Calculated properties

With DFT-PBEsol, we obtain for intermetallic AgAuPdSn(11-20) [No. 156] (7.7 Å thick) a calculated electronic band gap of 0.00 eV.
With rev-vdW-DF2, we obtain for intermetallic ZrRuRhGa(110) [No. 216] (6.6 Å thick) a calculated electronic band gap of 0.00 eV.
With HISS, we obtain for intermetallic Nb$_2$CoIrPb$_2$ [No. 115] a calculated electronic band gap of 1.12 eV.
With hybrid DFT (HSE06), we obtain for the (101) surface of Ba4Sr4Ca5 [I4/m] (11.0 Å film) a calculated electronic band gap of 0.00 eV.
With HSE03, we obtain for a two-dimensional (2D) nanosheet of Co$_2$AsTe$_2$ [No. 194] (1L nanosheet) a calculated electronic band gap of 0.00 eV.
With HSE12, we obtain for a (110)-oriented surface of cesium gold phosphide CsAu$_2$P [No. 63] (8.7 Å thick) a calculated electronic band gap of 1.46 eV.
As measured, BiInSe3 (alloy, R-3m) has a band gap of 0.85 eV (film, optical). With DFT (LDA), we obtain for a (001)-oriented surface of bismuth indium selenide BiInSe$_3$ [No. 62] (13.5 Å thick) a calculated electronic band gap of 1.15 eV.
When Ga0.5In0.5P (alloy, F-43m) is measured, the band gap is 1.85 eV (direct). With r2SCAN+D4, we obtain for InGaP2 [Cmmm] a calculated electronic band gap of 1.47 eV.
Calculations on the tantalum molybdenum carbide TaMoC$_2$ [No. 123] with DFT (r2SCAN) yield a calculated electronic band gap of 0.00 eV.
With hybrid DFT (HSE06), we obtain for Pb$_3$Sn$_2$SeTe$_4$(100) [No. 44] (4.5 Å thick) a calculated electronic band gap of 1.37 eV.
With r2SCAN-L, we obtain for a (001)-oriented surface of cesium mercury fluoride Cs$_2$HgF$_4$ [No. 139] (14.2 Å thick) a calculated electronic band gap of 2.46 eV.
With sX-LDA, we obtain for KYTe4 [P4/nbm] a calculated electronic band gap of 0.41 eV.
Calculations on intermetallic Ti$_4$VPd$_3$(110) [No. 123] (8.1 Å thick) with HSE12 yield a calculated electronic band gap of 0.00 eV.
With hybrid DFT (HSE06), we obtain for intermetallic Mg$_2$ScPd [No. 216] a calculated electronic band gap of 0.00 eV.
Calculations on Cu$_2$ZnSnSeTe$_3$(010) [No. 8] (12.7 Å thick) with hybrid DFT (HSE06) yield a calculated electronic band gap of 0.97 eV.
With hybrid DFT (HSE06), we obtain for a (100)-oriented surface of hafnium palladium silicide HfPd$_2$Si$_2$ [No. 139] (3.9 Å thick) a calculated electronic band gap of 0.00 eV.
Calculations on the potassium indium phosphide KInP [No. 2] with DD-RSH-CAM yield a calculated electronic band gap of 1.28 eV.
With hybrid DFT (HSE06), we obtain for a (110) thin film of tantalum osmium antimonide TaOsSb (thickness ≈ 13 Å, indices referred to the ordered cell) a calculated electronic band gap of 0.29 eV.
With DFT-PBEsol, we obtain for the (11-20) surface of BaLaPd2Sb2 [P-3m1] (6.8 Å film) a calculated electronic band gap of 0.00 eV.
Calculations on intermetallic Sr$_2$Ca$_3$IrPd [No. 2] with DFT (r2SCAN) yield a calculated electronic band gap of 0.00 eV.
When MnF2 (rutile, P42/mnm) is measured, the band gap is 9.0 eV. Calculations on α-PbCl2-type manganese(II) fluoride with N12 (remark: not the ground state) yield a calculated electronic band gap of 2.22 eV.
Calculations on a two-dimensional (2D) nanosheet of titanium trichloride [No. 15] (1L nanosheet) with HSE06+D3(BJ) (remark: doubtful: the cells may differ in a second way, such as a distortion that only some of them made, so their differences needn't come from the stated change) yield a calculated electronic band gap of 2.51 eV.
Calculations on the sodium silver chloride Na$_2$AgCl$_3$ [No. 139] with hybrid DFT (HSE06) yield a calculated electronic band gap of 3.49 eV.
Calculations on the (100) surface of Fe4CoPt3 [I4/mmm] (9.4 Å film) with HISS yield a calculated electronic band gap of 0.00 eV.
Calculations on a (100) film of InSnBi (about 9 Å thick, with Hg for the outermost In) with DFT (r2SCAN) yield a calculated electronic band gap of 0.00 eV.
Calculations on Pd3PtNi4Sn8 [I4mm] with vdW-DF2 yield a calculated electronic band gap of 0.00 eV.
With DFT (r2SCAN), we obtain for La$_4$N$_2$SSe$_2$(010) [No. 12] (8.0 Å thick) a calculated electronic band gap of 1.34 eV.
With DFT (r2SCAN), we obtain for a (100)-oriented surface of zirconium nickel silicide ZrNi$_2$Si$_2$ [No. 139] (5.6 Å thick) a calculated electronic band gap of 0.00 eV.
Calculations on the titanium manganese telluride Ti$_2$Mn$_3$Te$_4$ [No. 8] with hybrid DFT (HSE06) (remark: doubtful) yield a calculated electronic band gap of 0.00 eV.
With DFT (r2SCAN), we obtain for a (11-20)-oriented surface of scandium niobium carbide ScNbC$_2$ [No. 194] (8.0 Å thick) a calculated electronic band gap of 0.00 eV.
With DFT (r2SCAN), we obtain for Cs$_4$KCuO$_2$Te [No. 123] a calculated electronic band gap of 1.01 eV.
With HSEsol, we obtain for the beryllium lead antimonide BePbSb$_2$ [No. 122] a calculated electronic band gap of 0.00 eV.